With PBEsol+D3, we obtain for a sheet of BiSbSeTe2 in R3m (2 layers) (remark: doubtful) an ionization potential (IP) of 5.03 eV. With HSE06, we obtain for the (112̄0) face of Al₃AsSb₂ in #156 (8.5 Å thick film) an ionization potential (IP) of 5.43 eV. Experimentally, CuInSe2 (I-42d) has an ionisation energy of 5.65 eV (single crystal, (011) face, photoelectron spectroscopy). Calculations on the (110) surface of chalcopyrite CuInSe2 in I-42d (8.2 Å film) with PBE yield an ionization potential (IP) of 5.06 eV. With HSE06, we obtain for the (112̄0) face of ordered Ga₀.₅Al₀.₅As₀.₅Sb₀.₅ in #156 (8.5 Å thick film) an ionization potential (IP) of 5.46 eV. Calculations on the (010) surface of Al4P3As in Cm (3.9 Å film) with PBEsol yield an ionization potential (IP) of 5.94 eV. Calculations on the (100) face of Ag₂Na₂OTe in #35 (16.3 Å thick film) with PBE yield an ionization potential (IP) of 4.23 eV. Calculations on a nanosheet of Sb₂OS₂ in #129 (1L nanosheet) with revPBE+D3(BJ) yield an ionization potential (IP) of 4.41 eV. With PBE, we obtain for the (100) surface of SnGeO4 in Pmn21 (4.6 Å film) an ionization potential (IP) of 6.81 eV. With HSE06@PBE, we obtain for the (111) face of CaCl₂ in #225 (3.8 Å thick film) an ionization potential (IP) of 8.35 eV. With r2SCAN+rVV10, we obtain for the point defect Ge_B in a sheet of BN (1/16 substitution) (remark: doubtful) an ionization potential (IP) of 5.29 eV. Calculations on the (110) face of SnPbS₂ in #123 (5.9 Å thick film) with HSE06 yield an ionization potential (IP) of 4.60 eV. Calculations on the (100) face of KAlF₄ in #119 (7.3 Å thick film) with PBE yield an ionization potential (IP) of 9.06 eV. With r2SCAN, we obtain for the (010) surface of Y2GaAlN4 in Cm (8.7 Å film) an ionization potential (IP) of 3.64 eV. With PBEsol, we obtain for the (112̄0) face of ordered Sc₀.₅Al₀.₅N in #156 (5.0 Å thick film) an ionization potential (IP) of 4.34 eV. With rev-vdW-DF2, we obtain for a nanosheet of PbSnO₂ in #99 (3-layer slab) (remark: doubtful) an ionization potential (IP) of 2.23 eV. With rev-vdW-DF2, we obtain for a sheet of SiP2 in Pbam (2 layers) an ionization potential (IP) of 5.39 eV. With WC, we obtain for the (10-10) surface of Mg2ZnO3 in P-3m1 (10.3 Å film) an ionization potential (IP) of 3.81 eV. Calculations on the (100) face of HgZn₂SeTe₂ in #44 (8.6 Å thick film) with HSE06@PBE yield an ionization potential (IP) of 5.69 eV. Calculations on a sheet of WMoS4 with PBEsol yield an ionization potential (IP) of 5.86 eV. Calculations on the (110) surface of HfSiO4 in I41/amd (7.0 Å film) with PBEsol yield an ionization potential (IP) of 7.89 eV. With PBE+D3(BJ), we obtain for the (112̄0) face of CaCdAsBr in #187 (4.8 Å thick film) an ionization potential (IP) of 4.84 eV. Calculations on the (110) face of 3C-SiC (10.9 Å thick hydrogen-passivated film) with HSE06@PBE yield an ionization potential (IP) of 5.67 eV. Calculations on a nanosheet of BiSbTe₃ in #11 (2-layer slab) with HSE06@PBE yield an ionization potential (IP) of 5.07 eV. With HSEsol, we obtain for the point defect Ti_Bi in a sheet of BiBr₃ (12.5% Ti doping) an ionization potential (IP) of 6.96 eV.